Computed values

Q: What does PBE give for a (001) slab of AgLi (roughly 9 Å in thickness, outermost Ag sites occupied by Pd)?
A: The workfunction is 3.5 eV.

Task: estimate the LDA result for Ni2GeSi in P21/m (remark: doubtful: it includes the strain energy of another functional's geometry).
Answer: enthalpy of formation -0.5 eV/atom

Task: estimate the PET-MAD-S 1.6 (machine-learned potential) result for a neutral S-on-Ti antisite in TiMoS4 in P-6m2 (24-atom cell, from the pure elements) (remark: doubtful: it includes the strain energy of another functional's geometry).
Answer: energy of formation 5.6 eV

Q: What does PBE give for antifluorite Mg2Ge in Fm-3m?
A: The unit cell dimension a is 6.421 Å, the crystallographic density Dx is 3.042 g cm⁻³, the nearest-neighbor distance averaged over all atoms is 2.780 Å and the smallest interatomic separation is 2.780 Å.
Experimentally, Mg2Ge (Fm-3m) has a = 6.38 Å (300 K) and a density of 3.08 g/cm³ (antifluorite).

Q: What does PBEsol give for L10 NiFe in P4/mmm?
A: The unit cell dimension a is 2.469 Å, the cell length c is 3.534 Å, the crystallographic density Dx is 8.832 g cm⁻³, the nearest-neighbor distance averaged over all atoms is 2.469 Å and the mean interatomic distance between iron and its 12 nearest neighbouring atoms is 2.479 Å.
In experiments on it, a = 2.533, c = 3.582 Å (tetrataenite, X-ray diffraction). In experiments on NiFe (tetrataenite, P4/mmm), the density is 8.28 g/cm³.

Task: estimate the r²SCAN result for a neutral Sn-on-Se antisite (next to 1 Pt and 2 Sn) in a sheet of Sn2ZrPtS4Se4 (36-atom cell) (remark: doubtful).
Answer: electron affinity 5.3 eV

Task: estimate the PBE result for α-WO3 in P4/nmm.
Answer: Voigt–Reuss–Hill shear modulus 90.87 GPa, modulus of elasticity (Hill average) 228.2 GPa, elastic stiffness coefficient c11 333.0 GPa, elastic stiffness coefficient c12 190.4 GPa, elastic stiffness coefficient c13 83.68 GPa and elastic stiffness coefficient c33 165.1 GPa

Task: estimate the PBEsol result for the Cl_{S} defect in a sheet of TaS2 (1 out of 24).
Answer: DOS near EF (about ±0.4 eV) 0.374 states/eV per atom

Q: What does PET-OMAD-S (machine-learned potential) give for the (100) surface of WTiO4 in Cmmm (6.7 Å film)?
A: The surface energy is 1.0 J/m².

Q: What does HSE06 give for the F_{i}⁰ defect in cuprite (Cu2O) (24 atoms per supercell)?
A: The calculated E_LUMO − E_HOMO is 0.000 eV and the largest atomic spin magnetic moment is 0.174 μ_B.

Q: What does PBEsol give for Ge5Sn in P3m1?
A: The unit cell dimension a is 4.124 Å, the cell length c is 10.12 Å, the crystallographic density Dx is 5.369 g cm⁻³, the nearest-neighbor distance averaged over all atoms is 2.489 Å and the closest contact distance among atoms other than hydrogen is 2.457 Å.

Task: estimate the PBE result for TaHfSi in Fmmm.
Answer: DOS near EF (about ±0.2 eV) 0.564 states/eV per atom, Voigt–Reuss–Hill shear modulus 115.1 GPa and modulus of elasticity (Hill average) 283.2 GPa

Q: What does LDA give for Ti3Se4(0001) surface in P6_3/m (film 7.1 angstroms in thickness)?
A: The DOS near EF (about ±0.2 eV) is 0.906 states/eV per atom.

Task: estimate the revPBE result for the W_{Nb} defect (3-fold site) in NbTa2N3 in P3 (1 out of 6) (remark: doubtful: it includes the strain energy of another functional's geometry).
Answer: ΔE_sub 1.8 eV

Q: What does PET-OMAD-S (machine-learned potential) give for In2PBr in Pmn2_1 (remark: without LO-TO splitting)?
A: The top zone-centre optical mode is 316 1/cm.

Q: What does PBE give for zinc-blende CdTe(110) surface in F-43m (film 4.6 angstroms in thickness)?
A: The VBM depth below vacuum is 5.3 eV.
Experiment gives it an ionisation energy of 5.8 eV ((110) face).

Task: estimate the WC result for Zn2MgTe3(100) surface in Imm2 (film 6.5 angstroms in thickness).
Answer: electron affinity 3.5 eV

Q: What does HSE06@PBE give for an atomically thin sheet of ordered GaTe0.5Se0.5 in P3m1 (number of layers: 1) (remark: doubtful)?
A: The electron affinity is 3.9 eV.

Q: What does PBE give for NiPdGeSi(100) surface in Pmn2_1 (film 10.3 angstroms in thickness)?
A: The workfunction is 4.6 eV.

Task: estimate the vdW-DF-C09 result for the Cr_{Mo} defect in TaMoTe4 in P-6m2 (1 out of 4) (remark: doubtful: the cells may differ in a second way, such as a distortion that only some of them made, so their differences needn't come from the stated change).
Answer: DOS near EF (about ±0.4 eV) 0.440 states/eV per atom

Task: estimate the PBE result for the V_{Pt}⁰ defect in NiPtIr2Si4 in Pm (32-atom supercell, elemental reference states).
Answer: energy of formation 2.7 eV

Task: estimate the HSE06@PBE result for NaNCO(11-20) surface in R3m (film 5.2 angstroms in thickness).
Answer: electron affinity 1.2 eV

Q: What does SCAN give for an atomically thin sheet of ordered In0.5Ga0.5S in R3m (number of layers: 1) (remark: doubtful)?
A: The VBM depth below vacuum is 6.8 eV.

Task: estimate the LDA result for the Hf_{Nb} defect in ordered Ta0.75Nb0.25C in Pm-3m (1 out of 4) (remark: doubtful: it includes the strain energy of another functional's geometry).
Answer: ΔE_sub -0.8 eV

Q: What does optB88-vdW give for ZrTiSi4 in P21/m?
A: The DOS near EF (about ±0.4 eV) is 0.280 states/eV per atom.

Q: What does r²SCAN+D3(BJ)-ATM give for the V_{N}⁰ defect (next to 6 Sc) in ordered Sc0.75Al0.25N in R-3m (32 atoms per supercell)?
A: The calculated E_LUMO − E_HOMO is 0.000 eV.

Q: What does LDA give for Sn2ZrS6 in C2/m?
A: The calculated Eg^dir is 0.844 eV.

Task: estimate the PBE result for a (100) slab of MnP (roughly 8 Å in thickness, outermost P sites occupied by Te).
Answer: magnetization M 1.2 μ_B/atom

Q: What does LDA give for an atomically thin sheet of ordered Sn0.5Ge0.5S in P2_1/m (number of layers: 1)?
A: The electron affinity is 4.1 eV.

Task: estimate the LDA result for an atomically thin sheet of ordered Sb2Se1.5Te1.5 in Cm (number of layers: 1).
Answer: cleavage energy 0.3 J/m²

Task: estimate the PBEsol result for the (100) surface of Sr2ZrTiO6 in I4/m (8.4 Å film).
Answer: surface energy 1.1 J/m²

Task: estimate the r²SCAN+SOC result for AuLiO(100) surface in I4/mmm (film 4.6 angstroms in thickness).
Answer: workfunction 5.3 eV